FeCuN in P4/nmm
functional: SevenNet-l3i5 (machine-learned potential)
remark: without LO-TO splitting
highest phonon wavenumber at q = 0 (without LO–TO splitting): 651 cm^-1

B2CO in I-42d, at 5 GPa
functional: GGA-PBEsol
remark: without LO-TO splitting
highest phonon wavenumber at q = 0 (without LO–TO splitting): 1228 cm^-1

Sc$_{2}$PBi in P6$_{3}$/mmc, under 1 GPa pressure
functional: GGA-PBEsol
remark: without LO-TO splitting
highest phonon wavenumber at q = 0 (without LO–TO splitting): 345 cm^-1

ZrHf2SSe5 in P3m1
functional: rVV10
remark: without LO-TO splitting
highest phonon wavenumber at q = 0 (without LO–TO splitting): 300 cm^-1

Zn2ZrN2 in P-3m1, on the lattice of Mg2ZrN2
functional: r²SCAN
remark: without LO-TO splitting
highest phonon wavenumber at q = 0 (without LO–TO splitting): 533 cm^-1

GaAl$_{5}$N$_{5}$As in Cm
functional: PET-OMAD-S (machine-learned potential)
remark: without LO-TO splitting
highest phonon wavenumber at q = 0 (without LO–TO splitting): 712 cm^-1

HfTiMnNi in P4mm, at the lattice parameters of HfTiMnRh
functional: MACE-MPA-0 (machine-learned potential)
remark: without LO-TO splitting
highest phonon wavenumber at q = 0 (without LO–TO splitting): 244 cm^-1

KLiBe$_{2}$P$_{2}$ in P$\bar{3}$m1
functional: GGA-PBEsol
remark: without LO-TO splitting
highest phonon wavenumber at q = 0 (without LO–TO splitting): 645 cm^-1

YLa$_{2}$Al$_{2}$ in Cmmm
functional: PET-MAD-S 1.6 (machine-learned potential)
remark: doubtful: it relaxed to a cell whose proportions differ from the given one's by over 8%; without LO-TO splitting
highest phonon wavenumber at q = 0 (without LO–TO splitting): 311 cm^-1

CuSiP$_{2}$ in I$\bar{4}$2d, at the lattice parameters of CuGeP$_{2}$
functional: r²SCAN
remark: without LO-TO splitting
highest phonon wavenumber at q = 0 (without LO–TO splitting): 438 cm^-1

In$_{2}$Ga$_{4}$PSb$_{5}$ in P3m1, at the lattice parameters of In$_{2}$Ga$_{4}$PAs$_{5}$
functional: GGA-PBEsol
remark: without LO-TO splitting
highest phonon wavenumber at q = 0 (without LO–TO splitting): 407 cm^-1

Ir$_{3}$Co in Pm$\bar{3}$m
functional: GGA-PBEsol
remark: without LO-TO splitting
highest phonon wavenumber at q = 0 (without LO–TO splitting): 206 cm^-1

SnSi$_{7}$ in Cm, biaxially strained by +1.6% in the (001) plane
functional: GFN1-xTB (tight binding)
remark: without LO-TO splitting
highest phonon wavenumber at q = 0 (without LO–TO splitting): 456 cm^-1

AgMg$_{2}$AlO$_{4}$ in I$\bar{4}$2m
functional: GGA-PBEsol
remark: without LO-TO splitting
highest phonon wavenumber at q = 0 (without LO–TO splitting): 721 cm^-1

Pt$_{2}$AgAu in P2/m
functional: EAM (force field)
remark: without LO-TO splitting
highest phonon wavenumber at q = 0 (without LO–TO splitting): 193 cm^-1

Au3AsSe4 in P-43m
functional: GGA-PBEsol
remark: without LO-TO splitting
highest phonon wavenumber at q = 0 (without LO–TO splitting): 155 cm^-1

CoNiZn$_{2}$ in P4/mmm
functional: HSE
remark: without LO-TO splitting
highest phonon wavenumber at q = 0 (without LO–TO splitting): 280 cm^-1

GaAl$_{6}$P$_{4}$As$_{3}$ in R3m, biaxially strained by +1% in the (11$\bar{2}$0) plane
functional: GGA-PBEsol
remark: without LO-TO splitting
highest phonon wavenumber at q = 0 (without LO–TO splitting): 452 cm^-1

CaAu2AgZn2 in P-3m1
functional: HSE
remark: without LO-TO splitting
highest phonon wavenumber at q = 0 (without LO–TO splitting): 186 cm^-1

α-Sr$_{2}$VO$_{4}$, biaxially strained by +2.4% in the (100) plane
functional: GGA-PBEsol
remark: without LO-TO splitting
highest phonon wavenumber at q = 0 (without LO–TO splitting): 592 cm^-1
experiment: unstrained Sr2VO4 (I4/mmm): highest zone-centre phonon = 605 cm⁻¹ (polycrystal, 280 K, Lorentz fit to infrared reflectivity)

Lu$_{5}$N$_{4}$ in R$\bar{3}$m
functional: r²SCAN+D3(BJ)
remark: without LO-TO splitting
highest phonon wavenumber at q = 0 (without LO–TO splitting): 562 cm^-1

Cd$_{2}$GeSiBi$_{4}$ in I$\bar{4}$
functional: PET-MAD-S 1.6 (machine-learned potential)
remark: without LO-TO splitting
highest phonon wavenumber at q = 0 (without LO–TO splitting): 286 cm^-1

Cu$_{3}$As (tricopper arsenide) in P6$_{3}$22
functional: MACE-MPA-0 (machine-learned potential)
remark: without LO-TO splitting
highest phonon wavenumber at q = 0 (without LO–TO splitting): 223 cm^-1

chalcostibite CuSbS2 in Pnma, -1.6% biaxial strain in the (001) plane
functional: PET-OMat-S+D3(BJ) (machine-learned potential)
remark: without LO-TO splitting
highest phonon wavenumber at q = 0 (without LO–TO splitting): 360 cm^-1
experiment: CuSbS2 (chalcostibite, Pnma): highest zone-centre phonon = 335 cm⁻¹ (film, Raman)

Ag$_{5}$Al in P4/mmm
functional: PET-MAD-S 1.6 (machine-learned potential)
remark: without LO-TO splitting
highest phonon wavenumber at q = 0 (without LO–TO splitting): 243 cm^-1

davemaoite (calcium metasilicate) in Pm$\bar{3}$m, uniaxial [001] strain of +2%
functional: MACE-MPA-0+D3(BJ) (machine-learned potential)
remark: without LO-TO splitting
highest phonon wavenumber at q = 0 (without LO–TO splitting): 750 cm^-1

Cs$_{2}$K$_{2}$BeAs$_{2}$ in R$\bar{3}$m
functional: r²SCAN
remark: without LO-TO splitting
highest phonon wavenumber at q = 0 (without LO–TO splitting): 790 cm^-1

γ-indium monoselenide
functional: HSE06+D3
remark: without LO-TO splitting
highest phonon wavenumber at q = 0 (without LO–TO splitting): 230 cm^-1
experiment: highest zone-centre phonon = 227 cm⁻¹ (gamma (layered), Raman)

Zn3Cd2In2S8 in F222
functional: GGA-PBEsol
remark: without LO-TO splitting
highest phonon wavenumber at q = 0 (without LO–TO splitting): 327 cm^-1

AuLaO$_{2}$ in R$\bar{3}$m, at the lattice parameters of AgLaO$_{2}$
functional: PET-MAD-S 1.6 (machine-learned potential)
remark: without LO-TO splitting
highest phonon wavenumber at q = 0 (without LO–TO splitting): 602 cm^-1

NaVOCl$_{4}$ in C2
functional: BEEF-vdW
remark: without LO-TO splitting
highest phonon wavenumber at q = 0 (without LO–TO splitting): 971 cm^-1

Ta$_{2}$CoAl$_{3}$ in R$\bar{3}$m
functional: MACE-MPA-0 (machine-learned potential)
remark: without LO-TO splitting
highest phonon wavenumber at q = 0 (without LO–TO splitting): 456 cm^-1